First-principles data

Calculations on C14H26MnO20S2 (P-1, triclinic) with r2SCAN+U+rVV10 yield an E_VBM − E_VBM(opposite spin) of 0.32 eV and an energy of the other spin channel's band edge above the conduction band minimum of 0.00 eV.

With DFT-r2SCAN, we obtain for Mn21Si2C6 (R3) an intraband plasma frequency of 1.01 eV, an rms electron group velocity at EF of 0.87 ×10⁵ m/s, a product of electrical resistivity ρ and carrier mean free path λ of 45.7 ×10⁻¹⁶ Ω m², a minimum plasma frequency of 0.99 eV, a maximum plasma frequency of 1.06 eV and a ρλ product along the best axis of 41.7 ×10⁻¹⁶ Ω m².

With DFT-r2SCAN, we obtain for VNi2Cu (P4/mmm) a Ni NQCC (absolute value) of 3.91 MHz, a highest-frequency Ni NQR line of 1.95 MHz, an EFG tensor eigenvalue Vzz for Cu of 1.04 ×10²¹ V/m², a copper electric field gradient (EFG) asymmetry parameter of 0.00, a Cu NQCC (absolute value) of 5.54 MHz and a highest-frequency Cu NQR line of 2.77 MHz.

With DFT-r2SCAN, we obtain for Ca2Au3Zn2 (C2/m, monoclinic) an average partial charge on calcium by Bader partitioning of 1.43 e, an average partial charge on gold by Bader partitioning of -1.01 e and an average partial charge on zinc by Bader partitioning of 0.08 e.

With DFT-r2SCAN, we obtain for Ag7Zn2 (P-62m) an E_f of -0.01 eV atom⁻¹.

With DFT-HSE06, we obtain for K2NaPbF6 (P21/c) a calculated band gap of 1.31 eV.

Calculations on ordered PtSe1.5S0.5 (P-3m1, trigonal) with r2SCAN+rVV10 shifted to the HSE06 gap yield a calculated absorption onset relative to the band gap of 0.60 eV, an E_onset (direct absorption, α = 10/μm) of 1.29 eV, an α at 589 nm (direct transitions only) of 63 per μm and an ideal solar cell efficiency for a 0.5 μm thick absorber with direct absorption only of 4.4 %.

With r2SCAN+rVV10, we obtain for PdSe2O5 (C2/c, monoclinic) a rigidity modulus of 18.1 GPa, a Young's modulus of elasticity of 44.9 GPa, a Poisson's ratio of 0.24, a volumetric mass density of 4.98 g/cm³, a B of 28.1 GPa and an AU of 1.4.

Calculations on Mg2Au4Al3 (Cmce) with DFT-r2SCAN yield an EFG tensor eigenvalue Vzz for Mg of -1.33 ×10²¹ V/m², a magnesium electric field gradient (EFG) asymmetry parameter of 0.62, a Mg NQCC (absolute value) of 6.42 MHz and a highest-frequency Mg NQR line of 1.81 MHz.

Calculations on VCrRu (P4/nmm, tetragonal) with DFT-r2SCAN yield a net spin moment of 0.00 μB/atom.

With r2SCAN+rVV10 shifted to the HSE06 gap, we obtain for BaYCuSe3 (P21/m, monoclinic) a real part of the refractive index at 589 nm with the electric field 24° off the a axis of 2.62, a refractive index along the b axis at 589 nm of 2.74 and a n (λ = 589 nm, E at 40° to c) of 2.78.

Calculations on Cs2NiU3O12 (R-3m, rhombohedral) with DFT-HSE06 yield a calculated band gap of 2.29 eV.

Calculations on Hf3NbRu4 (Pmmm, orthorhombic) with DFT-r2SCAN yield an average partial charge on hafnium by Bader partitioning of 1.57 e, an average partial charge on niobium by Bader partitioning of 1.12 e and an average partial charge on ruthenium by Bader partitioning of -1.46 e.

With GW (G0W0 from r2SCAN), we obtain for Ba2SrIrO6 (C2/m, monoclinic) a calculated band gap of 1.74 eV.

Calculations on TaRhSi (P21/m, monoclinic) with DFT-r2SCAN yield a lightness (L*) of 79, a CIELAB a* (+ red, − green) of 0.00, a b* coordinate in CIELAB colour space of 3 and a colour coordinate C* (CIELAB) of 3.

Calculations on monoclinic CuMnO2 with r2SCAN+U yield a rigidity modulus of 45.5 GPa, a Young's modulus of elasticity of 122 GPa, a Poisson's ratio of 0.34, a volumetric mass density of 5.40 g/cm³, a B of 112 GPa and an AU of 2.7. Experiment gives it a density of 5.3 g/cm³ (crednerite) and a bulk modulus of 116 GPa (monoclinic distorted delafossite, powder, synchrotron XRD in diamond anvil cell).